First-principles data

## CsGaSb4 (Pnma)
r2SCAN results
volume: 36 Å³ per atom

## double perovskite Cs₂AgInF₆
r2SCAN results
volume: 19 Å³ per atom

## CsCuGeTe₃ (P4cc, no. 103)
HSE06 results
volume: 39 Å³ per atom

## YMnFe₄ (F-43m, no. 216)
r2SCAN results
volume: 15 Å³ per atom

## BiGaO₃ (Pmc2₁, no. 26)
r2SCAN results
volume: 13 Å³ per atom

## kamiokite (Fe₂Mo₃O₈)
r2SCANh results
volume: 11 Å³ per atom
expt.: volume = 11.16 Å³/atom (diffraction)

## ZnBeS₂ (Pmm2, no. 25)
HSE06 results
volume: 17 Å³ per atom

## YThSbAs (R3m, no. 160)
r2SCAN+rVV10 results
volume: 28 Å³ per atom